{"compound": "CrInO3", "space_group": "No. 62", "method": "r2SCAN+U+rVV10", "shear modulus [GPa]": 101, "Young's modulus [GPa]": 262}
{"compound": "Pd3Cs2Te4", "space_group": "No. 69", "method": "r2SCAN+rVV10", "shear modulus [GPa]": 8, "Young's modulus [GPa]": 22}
{"compound": "PdCaAs", "space_group": "No. 62", "method": "r²SCAN", "shear modulus [GPa]": 40, "Young's modulus [GPa]": 104}
{"compound": "SnMn3", "space_group": "No. 221", "method": "r²SCAN", "shear modulus [GPa]": 52, "Young's modulus [GPa]": 128}
{"compound": "NiHfSi", "space_group": "No. 62", "method": "r²SCAN", "shear modulus [GPa]": 115, "Young's modulus [GPa]": 285}
{"compound": "Cu2Sr5N4", "space_group": "No. 130", "method": "r²SCAN", "shear modulus [GPa]": 27, "Young's modulus [GPa]": 70}
{"compound": "Mg2AlO5B", "space_group": "No. 55", "system": "spin-paired calculation", "method": "r²SCAN", "shear modulus [GPa]": 96.8, "Young's modulus [GPa]": 245}
{"compound": "Pd4Ge", "space_group": "No. 65", "method": "r²SCAN", "shear modulus [GPa]": 51, "Young's modulus [GPa]": 138}
{"compound": "orthorhombic aluminum tungstate", "method": "r²SCAN", "shear modulus [GPa]": 42, "Young's modulus [GPa]": 100}
{"compound": "TiHf2N3", "space_group": "No. 164", "method": "r²SCAN", "shear modulus [GPa]": 176, "Young's modulus [GPa]": 436}
{"compound": "α-ZrBa2F8", "method": "r²SCAN", "shear modulus [GPa]": 27, "Young's modulus [GPa]": 71}
{"compound": "calcium diantimonide", "space_group": "No. 12", "method": "r2SCAN+rVV10", "shear modulus [GPa]": 15, "Young's modulus [GPa]": 40}
{"compound": "GaTa2C MAX phase", "space_group": "No. 194", "method": "r²SCAN", "shear modulus [GPa]": 122, "Young's modulus [GPa]": 307}
{"compound": "TiGe", "space_group": "No. 62", "method": "r²SCAN", "shear modulus [GPa]": 78, "Young's modulus [GPa]": 197}
{"compound": "La4Sb3", "space_group": "I-43d", "method": "GGA-PBEsol", "shear modulus [GPa]": 31, "Young's modulus [GPa]": 80}
{"compound": "Li2Si2O5", "space_group": "Ccc2", "expt.": "Young's modulus = 122 GPa (polycrystal, 295 K, ultrasonic resonance); Li2Si2O5 (amorphous): shear modulus = 30 GPa", "method": "r²SCAN", "shear modulus [GPa]": 53, "Young's modulus [GPa]": 130}